crystal & symmetry & case & functional & remark & result & measured \\
\hline
2H-Si (11-20) surface & - & d_slab = 3.8 Å, hydrogen termination & GGA-PBE & - & calculated smallest direct gap 3.192 eV & bulk Si (phase not stated): smallest direct gap 3.4 eV (4.2 K, at the Γ point) \\
ZrHfO4 (010) surface & Pmmn, orthorhombic & t_film = 5.3 Å & DFT-LDA & - & surface energy σ 2.06 J m⁻² & - \\
beta-MnO2 (001) surface & - & t_film = 7.2 Å & GGA-PBE & not the ground state & magnetization M 0.99 μB per atom & - \\
NbSe2 & P63/mmc, hexagonal & two-dimensional crystal, 1-layer & r2SCAN+rVV10 & - & energy of cleavage 0.38 J m⁻² & - \\
Li3PSeS3 & Cm, monoclinic & - & GGA-PBE & - & average volume per atom 20.8 A^3/atom & - \\
γ-CsPbI3 & Pnma, orthorhombic & - & PBE0 & - & calculated band-gap energy 3.96 eV & - \\
Sb4Se3Te3 & Pm, monoclinic & - & HSE & - & calculated smallest direct gap 0.866 eV & - \\
InAl5N6 & P3m1, trigonal & O atom occupying a N lattice site (O_N) (site 2 of 6), with 16.7% oxygen & HSE & - & calculated ε(lowest unoccupied) − ε(highest occupied) 0.000 eV & - \\
Zn3SSe2 (10-10) surface & P63mc, hexagonal & t_film = 10.3 Å & RPBE+U & doubtful: it includes the strain energy of another functional's geometry & surface energy σ 0.22 J m⁻² & - \\
Al5GaAs4Sb2 & Cm, monoclinic & - & GGA-PBE & doubtful & total (electronic + ionic) dielectric constant 13.2 & - \\
SiC & P-6m2, hexagonal & - & non-SCC DFTB (tight binding) & - & average volume per atom 11.0 A^3/atom & SiC (24-layer polytype, R3m): volume 10.37 Å³/atom (diffraction) \\
Au2CdHfSn2 & R3m & - & GGA-PBE & - & electronic density of states near the Fermi level (within about 0.2 eV) 0.242 states/eV per atom & - \\
W3MoS8 & P-6m2, hexagonal & - & HSE & - & calculated widest DOS gap near the Fermi level EF 1.344 eV; calculated ε(lowest unoccupied) − ε(highest occupied) 1.344 eV & Mo0.25W0.75S2 (alloy, P63/mmc): band gap 2.27 eV (1 layer, 300 K, scanning tunnelling spectroscopy) \\
CdGeAs2 & Amm2, orthorhombic & - & PBE+D3 & - & electronic density of states near the Fermi level (within about 0.4 eV) 0.286 states/eV per atom & - \\
Ge3Si3N8 & P-6, hexagonal & C atom occupying a N lattice site (C_N) (next to 3 Si), on 1 of 16 sublattice sites & DFT-LDA & - & largest on-site spin moment 0.342 μ_B & - \\
ScAu2In & - & (110) slab, thickness ≈ 7 Å, Li substituted for the outermost Au & GGA-PBEsol & - & average distance from each atom to its closest neighbor 2.816 Å; thickness between the outermost atoms 5.920 Å; substituent–host nearest-neighbor distance in the film 2.866 Å & - \\